Computed values

Task: estimate the DFT-PBEsol result for Cd4As2I3 (Pa-3).
Answer: V/N 30 Å^3/atom
Measurements on it find a volume of 30.46 Å³/atom (diffraction).

Task: estimate the revPBE+D3 result for half-Heusler titanium cobalt antimonide.
Answer: V/N 16 Å^3/atom

Task: estimate the vdW-DF-cx result for greenockite (cadmium sulfide).
Answer: V/N 25 Å^3/atom
When CdS (P63mc) is measured, the volume is 25.12 Å³/atom (diffraction).

Q: What does MACE-MPA-0 (a learned potential that was trained on PBE), at its own relaxed structure and not DFT's give for RbBO2 (R-3c)?
A: The V/N is 17 Å^3/atom.
In experiments on RbBO2 (R-3c), the volume is 16.12 Å³/atom (293 K, diffraction).

Task: estimate the DFT-PBEsol result for skutterudite cobalt triarsenide (Im3̄, #204).
Answer: V/N 17 Å^3/atom
Experimentally, it has a volume of 17.26 Å³/atom (diffraction).

Task: estimate the BEEF-vdW result for Sn2P2Se6 (P21/c).
Answer: V/N 28 Å^3/atom
When it is measured, the volume is 25.23 Å³/atom (diffraction).

Q: What does revPBE+D3 give for CoSn-type PbRh?
A: The V/N is 21 Å^3/atom.
Experimentally, it has a volume of 20.61 Å³/atom (diffraction).

Q: What does BEEF-vdW give for inverse Heusler CoFe₂Si?
A: The V/N is 11 Å^3/atom.

Task: estimate the vdW-DF-cx result for nickel phosphorus trisulfide (C2/m, #12).
Answer: V/N 18 Å^3/atom

Task: estimate the MS2 result for silver chromate (Pnma, #62).
Answer: V/N 14 Å^3/atom
Experiment gives it a volume of 13.99 Å³/atom (diffraction).

Q: What does vdW-DF-cx give for cesium magnesium tin selenide (Cs₂MgSn₃Se₈) (P2₁2₁2₁, #19)?
A: The V/N is 33 Å^3/atom.
Experimentally, it has a volume of 33.29 Å³/atom (293 K, diffraction).

Task: estimate the MS2 result for antimony tetroxide (Pna2₁, #33).
Answer: V/N 13 Å^3/atom
As measured, it has a volume of 12.81 Å³/atom (diffraction).

Task: estimate the LAK result for CaCl2-type CaBr2 (Pnnm).
Answer: V/N 33 Å^3/atom
In experiments on it, the volume is 32.74 Å³/atom (diffraction).

Q: What does DFT-PBEsol give for h-terbium indate?
A: The V/N is 14 Å^3/atom.
Experiment gives it a volume of 14.14 Å³/atom (273 K, diffraction).

Task: estimate the r2SCAN+D3 result for barium pentatitanate (P2₁/c, #14).
Answer: V/N 12 Å^3/atom
In the lab, BaTi5O11 (P21/c) shows a volume of 11.77 Å³/atom (diffraction).

Q: What does PET-OMat (a learned potential that was trained on PBE), at its own relaxed structure and not DFT's give for indium(I) bromide (Cmcm, #63)?
A: The V/N is 34 Å^3/atom.
Experimentally, InBr (Cmcm) has a volume of 32.67 Å³/atom (diffraction).

Q: What does DFT (LDA) give for O₁₂Rb₂Se₄Zn₃ (P2₁/c, #14)?
A: The V/N is 16 Å^3/atom.
Experiment gives O12Rb2Se4Zn3 (P21/c) a volume of 17.32 Å³/atom (293 K, diffraction).

Q: What does PBE0 give for Pb3(B3O7)(NO3) (Pnma)?
A: The V/N is 14 Å^3/atom.
Measurements on it find a volume of 13.46 Å³/atom (293 K, diffraction).

Q: What does r2SCAN+D4 give for calcium ferrite-type strontium indate?
A: The V/N is 13 Å^3/atom.
As measured, it has a volume of 13.10 Å³/atom (diffraction).

Q: What does vdW-DF-cx give for YAu3 (Pmmn)?
A: The V/N is 19 Å^3/atom.

Task: estimate the OFR2 result for AsSe₂Tl (P2₁/c, #14).
Answer: V/N 27 Å^3/atom
As measured, it has a volume of 27.29 Å³/atom (293 K, diffraction).

Task: estimate the DFT-PBEsol result for β-NaFeO2-type lithium thioindate.
Answer: V/N 22 Å^3/atom
Measurements on it find a volume of 22.43 Å³/atom (diffraction).

Task: estimate the PBE0 result for thallium lead iodide (Cmcm, #63).
Answer: V/N 43 Å^3/atom
As measured, it has a volume of 40.81 Å³/atom (diffraction).

Task: estimate the DFT-r2SCAN result for hexagonal Na3Sb (P63/mmc).
Answer: V/N 29 Å^3/atom
Measurements on Na3Sb (P63/mmc) find a volume of 29.48 Å³/atom (diffraction).